Simulation summary

| crystal | symmetry | system | functional | result | observed |
|---|---|---|---|---|---|
| V3C4 | Immm | - | r2SCAN meta-GGA | D<sub>calc</sub> 5.949 g/cm^3; average nearest-neighbor distance ⟨d<sub>NN</sub>⟩ 1.830 Å; unit-cell parameter a 2.593 Å; cell parameter along the b axis 3.623 Å; lattice constant c 11.94 Å; d<sub>avg</sub> (C site to first-shell neighbours) 1.547 Å | - |
| Ca<sub>3</sub>PBr<sub>3</sub> | Pm-3m | - | TASK | hole conductivity effective mass (directional harmonic mean) 0.551 m_0 | - |
| BaLa<sub>2</sub>SnO<sub>6</sub> | R3 | - | SCAN+rVV10 | atomic volume 17 Å³/atom | - |
| magnesium sulfide | P4<sub>2</sub>/mnm | under biaxial strain of -1% in the (110) plane | PET-MAD-S 1.6+D3(BJ) (machine-learned potential) | atomic volume 23 Å³/atom | unstrained MgS (Fm-3m): volume 17.61 Å³/atom (diffraction) |